Tersoff (force field) gives CSi3 (space group P3m1, No. 156) (+1% uniaxial strain along [0001]) (remark: without LO-TO splitting) a highest zone-center phonon frequency of 844 cm-1.
r2SCAN+rVV10 gives romarchite (tin monoxide) a volume of 17 Å³/atom. When it is measured, the volume is 17.46 Å³/atom (diffraction).
PBE predicts that ordered Ga0.6In0.4P0.2As0.8 (space group R3m, No. 160) has a density of 5.016 g/cm³, a mean distance to the nearest neighbour of 2.512 Å, a lattice constant a of 4.154 Å, a lattice constant c of 51.14 Å and a mean distance from the In site to its 4 nearest neighbours of 2.611 Å.
r2SCAN gives Li2NbOsO6 (space group R3) (remark: doubtful: it includes the strain energy of another functional's geometry) a formation energy of -2.1 eV/atom.